With DFT-PBEsol, we obtain for Ta2Nb2CN3 (Amm2) an elastic Debye temperature of 647.2 K. Calculations on Ga8NP7 (P-4m2) (lattice fixed to that of Al8NP7) with evGW0@r2SCAN yield a theoretical smallest direct gap of 1.383 eV. Calculations on ordered Hg0.2Zn0.8S (I-4) with DFT-r2SCAN yield a volume of 21 Å³/atom. With MACE-MPA-0 (machine-learned potential), we obtain for YAg2Si2 (Fmmm) a volume of 19 Å³/atom. With DFT-PBEsol, we obtain for Fr2PdH6 (Fm-3m) (4 GPa) a lowest optical phonon at the zone centre (negative if imaginary) of 57.81 cm⁻¹, a mean electronic relative permittivity of 3.483, a long-wavelength refractive index (mean over directions) of 1.866 and a birefringence (extraordinary less ordinary index) of 0.000. Calculations on Sr4As (Pm-3m) (lattice fixed to that of Ba4As) with WC (remark: doubtful: the average over energy may be far from the value at the Fermi level itself, and can even change the other way) yield a density of states within about 0.2 eV of the Fermi level of 0.968 states/eV per atom. Calculations on K2TeBr4I2 (I4/m) (+3% biaxial strain in the (001) plane) with DFT-PBEsol yield a theoretical band gap of 1.7 eV. Calculations on MgAg2Al2 (C2/m) (+3.6% biaxial strain in the (001) plane) with DFT-PBEsol (remark: doubtful) yield an energy relative to the unstrained cell of 12.77 meV/atom. Calculations on WC-type MoP with PET-OMAD-S (machine-learned potential) yield a volume of 14 Å³/atom. Experiment gives it a volume of 14.35 Å³/atom (diffraction). Calculations on Al2InBNP3 (Cm) with DFT-PBEsol yield a volume of 17 Å³/atom. With DFT-HSE06, we obtain for W4Nb7Mo (I4/mmm) a density of states within about 0.4 eV of the Fermi level of 0.700 states/eV per atom. Calculations on KAuSe (Cmcm) with DFT-HSE06 yield a theoretical band gap of 2.8 eV. Calculations on ordered Hg0.5Zn0.5SnP2 (I-4) with HSEsol yield a theoretical band gap of 1.1 eV. Calculations on CoMn (Pm-3m) with vdW-DF yield a volume of 12 Å³/atom. With SevenNet-l3i5 (machine-learned potential), we obtain for tI16-B2CO a formation energy of -0.9 eV/atom. Calculations on Ti3GeN2 (P63/mmc) with r2SCAN+SOC yield a density of states within about 0.4 eV of the Fermi level of 0.437 states/eV per atom. Calculations on Nb2Ni3RhAl6 (I4mm) (10 GPa) with DFT-HSE06 yield a density of states within about 0.4 eV of the Fermi level of 0.340 states/eV per atom. Calculations on ScZrRuIr (F-43m) with r2SCAN+rVV10 (remark: doubtful) yield a mean Fermi velocity of 3.734 10⁵ m/s. With DFT-HSE06, we obtain for Ir3Si (P4/mmm) a theoretical band gap of 0.0 eV. Calculations on AuCuZn4 (C2/m) with DFT-r2SCAN yield an electron-phonon coupling constant λ of 0.372 and an electrons' mean free path at 300 K of 16.27 nm. With HISS, we obtain for InPS3Se (P1) (+3% uniaxial strain along [001], other dimensions held) a theoretical band gap of 3.6 eV. Calculations on AgCuIn2Te4 (I-42m) (-1% biaxial strain in the (001) plane) with DFT-r2SCAN yield a lowest optical phonon at the zone centre (negative if imaginary) of 36.82 cm⁻¹. Calculations on CaZrPbO5 (P-1) (-1.2% uniaxial strain along [100]) with PET-OMAD-S (machine-learned potential) yield an energy relative to the unstrained cell of 0.836 meV/atom and a uniaxial stress, positive in tension of -1.593 GPa. With DD-RSH-CAM, we obtain for Al2NP (Pmc21) (12 GPa) a theoretical smallest direct gap of 1.649 eV. With DFT-r2SCAN, we obtain for Fr2WOCl5 (I4mm) (remark: without LO-TO splitting) a highest zone-center phonon frequency of 971 cm-1. Calculations on ordered Mg0.25Cd0.25Zn0.5S0.75Se0.25 (Cm) with DFT-PBEsol yield a formation energy of -0.9 eV/atom. With DFT-PBEsol, we obtain for B19 WIr (+1.6% biaxial strain parallel to (001), zero out-of-plane strain) a density of states within about 0.2 eV of the Fermi level of 0.617 states/eV per atom, a mean Fermi velocity of 5.765 10⁵ m/s, an energy relative to the unstrained cell of 19.82 meV/atom and a mean in-plane stress, positive in tension of 13.12 GPa. With DFT-HSE06, we obtain for W2TiSi2C5 (R3m) (uniaxial strain ∥ [0001]: +3%, transverse dimensions constant) a density of states within about 0.2 eV of the Fermi level of 0.258 states/eV per atom, an energy relative to the unstrained cell of 13.47 meV/atom and a uniaxial stress, positive in tension of 12.00 GPa. Calculations on Mn4ZnAl (Cmmm) with DFT-HSE06 yield a density of states within about 0.2 eV of the Fermi level of 0.609 states/eV per atom. Calculations on AlB4N4P (R3m) with DFT-HSE06 yield a volume of 8 Å³/atom. With DFT-r2SCAN, we obtain for ScTiCo4 (F-43m) a volume of 12 Å³/atom. Calculations on CoN (F-43m) (at 12 GPa) with rSCAN yield a volume of 9 Å³/atom.